Simulation summary

r²SCAN gives CsCl-type YCu an atomic volume of 20.8 Å³/atom.
r²SCAN gives TiNiGa in P$\bar{6}$2m, no. 189 an atomic volume of 13.6 Å³/atom. Experimentally, it has a volume of 14.08 Å³/atom (diffraction).